Crystal; Space group; Functional; Volume per atom [Å³/atom]; experimental value
Sc₃SeS₂; P3̄m1; DFT (r2SCAN); 19; -
alpha-cristobalite SiO₂; P4₁2₁2; r2SCAN+rVV10; 13; volume = 14.27 Å³/atom (296 K, diffraction)
wurtzite-stannite Li₂CdGeS₄; -; r2SCANh; 21; volume = 21.10 Å³/atom (296 K, diffraction)
HfGa2-type TiAl₂; -; DFT (r2SCAN); 16; TiAl2 (Cmmm): volume = 16.09 Å³/atom (diffraction)
TiMn; Pm-3m; DFT (r2SCAN); 14; -
Y₃ZrN₄; Cmmm; DFT (r2SCAN); 14; -
LiPrAsH; P4/nmm; DFT (r2SCAN); 17; -
Ba3O; Cmme; DFT (r2SCAN); 55; -